Simulation summary

When β-HfB₂O₅ is calculated with r2SCAN, the bulk modulus is 240 GPa. When it is measured, the bulk modulus is 223 GPa (single crystal, synchrotron single-crystal X-ray diffraction in a diamond anvil cell).
We ran r2SCAN on Pd₄CuHg₃ (P4/mmm) and found that its bulk modulus is 138 GPa.
We ran r2SCAN on MnNi2 (Cmmm) and found that its bulk modulus is 176 GPa.
We ran r2SCAN on Fe₆Ge₂B (P6̄2m) and found that its bulk modulus is 180 GPa.
We ran r2SCAN+rVV10 on BiInTe (P3m1) and found that its bulk modulus is 25 GPa.
When InVF₄ (C2/c) is calculated with r2SCAN+U, the bulk modulus is 34 GPa.
When V₂WMo (Fm3̄m) is calculated with r2SCAN, the bulk modulus is 248 GPa.
We ran r2SCAN+U on TiV₃O₉ (C2/m) and found that its bulk modulus is 136 GPa.
We ran r2SCAN on Cr₄Al₃ (I4/mmm) and found that its bulk modulus is 99 GPa.
When KLiCdO₂ (C2/m) is calculated with r2SCAN, the bulk modulus is 55 GPa.
When CaMgSi (Pnma) is calculated with r2SCAN+rVV10, the bulk modulus is 54 GPa.
When MgGaAlTe₄ (I4̄) is calculated with r2SCAN+rVV10, the bulk modulus is 32 GPa.
We ran r2SCAN on La3CoCu (P-1) and found that its bulk modulus is 38 GPa.
When Rb₂PtAs₂ (Cmcm) is calculated with r2SCAN, the bulk modulus is 21 GPa.
When Sc₂AsSe (P6₃/mmc) is calculated with r2SCAN+rVV10, the bulk modulus is 92 GPa.
We ran r2SCAN+rVV10 on cubic cesium calcium chloride and found that its bulk modulus is 30 GPa. Measurements on it find a bulk modulus of 25.3 GPa (cubic perovskite, 290 K, high-pressure neutron powder diffraction).
We ran r2SCAN on Zn₂AlO₂N (Cmc2₁) and found that its bulk modulus is 164 GPa.
We ran r2SCAN on MnB4 (Im-3m) and found that its bulk modulus is 237 GPa. Experimentally, MnB4 (monoclinic, Peierls-distorted, P21/c) has a bulk modulus of 254 GPa (synchrotron powder X-ray diffraction in diamond anvil cell).
When ecandrewsite (zinc metatitanate) is calculated with r2SCAN+U+rVV10, the bulk modulus is 199 GPa.
When SnVO₄ (Cmmm) is calculated with r2SCAN+U, the bulk modulus is 234 GPa.
When Ti₄ZnGa₅ (P4/m) is calculated with r2SCAN, the bulk modulus is 119 GPa.
When Tb₄Mg₃Co₂ (P2/m) is calculated with r2SCAN, the bulk modulus is 47 GPa.
When CdZnSe₂ (P4̄m2) is calculated with r2SCAN+rVV10, the bulk modulus is 60 GPa.
When Sr₂InN (Cmcm) is calculated with r2SCAN, the bulk modulus is 39 GPa.